## Al2B5N6P (space group R3m)
GFN1-xTB (tight binding) results
volume: 8.4 Å³/atom

## Ag2GeS3 (space group Cc, No. 9), (010) in-plane biaxial strain of -1%
PBEsol results
volume: 21.3 Å³/atom
measured: unstrained Ag2GeS3 (Cmc21): volume = 22.06 Å³/atom (diffraction)

## SrYAgSSe2 (space group Cmcm, No. 63)
r2SCAN results
volume: 24.6 Å³/atom

## ordered YHf0.75Zr0.25P (space group C2/m, No. 12)
HSE06 results
volume: 20.6 Å³/atom

## Sr2CoAuO (space group P4/mmm, No. 123)
LDA results
volume: 19.1 Å³/atom

## WNi3 (space group Pm-3n, No. 223)
r2SCAN results
volume: 11.8 Å³/atom

## CdGa4Bi4Te (space group R3m, No. 160), (11-20) in-plane biaxial strain of -1.5%
HISS+SOC results
volume: 31.6 Å³/atom

## spinel MgV2O4 (space group Fd-3m), +0.8% uniaxial strain along [001]
r2SCAN+rVV10 results
remark: not the ground state
volume: 10.5 Å³/atom
measured: unstrained MgV2O4 (Fd-3m): volume = 10.66 Å³/atom (diffraction)

## In5As3S2O (space group Pmm2, No. 25)
r2SCAN results
volume: 28.1 Å³/atom

## Ti3CN2 (space group Cm, No. 8)
SOGGA11 results
volume: 10.2 Å³/atom

## zinc-blende cadmium(II) selenide, (110) in-plane biaxial strain of -1%
bond-order (force field) results
volume: 27.3 Å³/atom
measured: unstrained CdSe (P63mc): volume = 28.05 Å³/atom (diffraction)

## wurtzite beryllium telluride, (11-20) in-plane biaxial strain of -0.75%
HSE06 results
volume: 22.0 Å³/atom

## CaLa2Cu (space group R-3m, No. 166)
r2SCAN results
volume: 34.7 Å³/atom

## TaPd3 (space group Fmmm)
PBEsol results
volume: 14.9 Å³/atom
measured: TaPd3 (I4/mmm): volume = 15.01 Å³/atom (diffraction)

## δ-TiCu
HSE06 results
volume: 14.3 Å³/atom
measured: volume = 14.08 Å³/atom (diffraction)

## ordered Cs0.5Rb0.5GeF3 (space group Pm, No. 6)
PET-MAD-S 1.6 (machine-learned potential) results
volume: 21.0 Å³/atom

## Hf2PdIn (space group P4/mmm)
WC results
volume: 19.2 Å³/atom

## VTl2F4 (space group I4/mmm, No. 139), (001) in-plane biaxial strain of +1.6%
PET-OMat-S (machine-learned potential) results
volume: 18.6 Å³/atom

## zinc-blende ZnO, (110) in-plane biaxial strain of +0.8%
Tersoff (force field) results
volume: 11.9 Å³/atom
measured: unstrained ZnO (P63mc): volume = 11.90 Å³/atom (293 K, diffraction)

## W2RuPt (space group P4/mmm)
SOGGA results
volume: 14.6 Å³/atom

## rock-salt MgS (space group Fm-3m)
PBEsol results
volume: 17.4 Å³/atom
measured: volume = 17.61 Å³/atom (diffraction)

## ZnRhF6 (space group R-3, No. 148), (0001) in-plane biaxial strain of +0.8%
SevenNet-0 (machine-learned potential) results
volume: 13.5 Å³/atom

## Sn4SSeTe2 (space group R3m), +1.2% biaxial strain in the (11-20) plane
r2SCAN results
volume: 30.0 Å³/atom

## ordered CdS0.2Se0.8 (space group I-4m2, No. 119)
PBEsol results
volume: 27.4 Å³/atom